We ran HSE06+BSE on frankdicksonite (BaF2) (CaF2-type starting structure) and found that its binding energy E_b of the lowest-energy direct exciton is 1.278 eV, its energy of the first bright exciton is 7.564 eV and its n_BSE(589 nm) is 1.626. When it is measured, the refractive index is 1.474 (CaF2 structure, at 589 nm).

We ran HSE06+BSE on TiSi3O8 in P2/m and found that its binding energy E_b of the lowest-energy direct exciton is 0.527 eV.

We ran HSE06+BSE on HfSiO4 in P21/m and found that its binding energy E_b of the lowest-energy direct exciton is 1.097 eV, its energy of the first bright exciton is 6.030 eV and its n_BSE(589 nm) is 2.007.

When BaPbBO3Br in P3 (+2.4% isotropic strain within the (0001) plane) is calculated with HSE06+BSE, the binding energy E_b of the lowest-energy direct exciton is 1.027 eV, the energy of the first bright exciton is 4.271 eV and the n_BSE(589 nm) is 1.999.

When alpha-AgAlO2 (under 6 GPa pressure) is calculated with HSE06+BSE, the binding energy E_b of the lowest-energy direct exciton is 0.423 eV, the energy of the first bright exciton is 3.872 eV and the n_BSE(589 nm) is 2.472.

When K2H2Te in C2/c is calculated with HSE06+BSE, the binding energy E_b of the lowest-energy direct exciton is 0.907 eV, the energy of the first bright exciton is 3.224 eV and the n_BSE(589 nm) is 2.300.

We ran HSE06+BSE on BaPbW2O8 in I-4m2 and found that its binding energy E_b of the lowest-energy direct exciton is 1.660 eV, its energy of the first bright exciton is 4.629 eV and its n_BSE(589 nm) is 2.015.

When CsKBe2Br6 in Cm (+0.75% isotropic strain within the (100) plane) is calculated with HSE06+BSE, the binding energy E_b of the lowest-energy direct exciton is 0.707 eV, the energy of the first bright exciton is 5.022 eV and the n_BSE(589 nm) is 1.855.

We ran HSE06+BSE on GeTl2Se2O8 in R-3m and found that its binding energy E_b of the lowest-energy direct exciton is 0.677 eV, its energy of the first bright exciton is 4.105 eV and its n_BSE(589 nm) is 2.245.

When TiO2 in P3221 is calculated with G0W0+BSE, the binding energy E_b of the lowest-energy direct exciton is 1.013 eV, the energy of the first bright exciton is 5.340 eV and the n_BSE(589 nm) is 1.884. In the lab, TiO2 (P42/mnm) shows an exciton binding of 0.004 eV (by wavelength-modulated optical absorption, on a single crystal). In the lab, TiO2 (anatase, I41/amd) shows a refractive index of 2.55 (visible).

We ran HSE06+BSE on ScGaAl2N4 in P3m1 ([0001] axis strained uniaxially by +0.5%) and found that its binding energy E_b of the lowest-energy direct exciton is 0.345 eV, its energy of the first bright exciton is 3.931 eV and its n_BSE(589 nm) is 2.418.

When CsLiGeF6 in P312 (+1.5% isotropic strain within the (0001) plane) is calculated with HSE06+BSE, the binding energy E_b of the lowest-energy direct exciton is 3.038 eV, the energy of the first bright exciton is 6.424 eV and the n_BSE(589 nm) is 1.467.

We ran HSE06+BSE on Cs4H2ClBr in P2/m (under 6 GPa pressure) and found that its binding energy E_b of the lowest-energy direct exciton is 0.534 eV and its n_BSE(589 nm) is 1.960.

We ran HSE06+BSE on CaO2 in Pa-3 and found that its binding energy E_b of the lowest-energy direct exciton is 2.729 eV, its energy of the first bright exciton is 2.885 eV and its n_BSE(589 nm) is 1.811. In the lab, CaO2 (tetragonal, I4/mmm) shows a refractive index of 1.895 (at 589 nm).

We ran HSE06+BSE on LiLuC2O6 in R-3 ([0001] axis strained uniaxially by +0.8%) (remark: doubtful) and found that its binding energy E_b of the lowest-energy direct exciton is 2.590 eV, its energy of the first bright exciton is 5.382 eV and its n_BSE(589 nm) is 1.816.

When SrMg2PAs in P3m1 (in the unit cell of CaMg2PAs) is calculated with G0W0+BSE, the binding energy E_b of the lowest-energy direct exciton is 0.218 eV and the n_BSE(589 nm) is 3.096.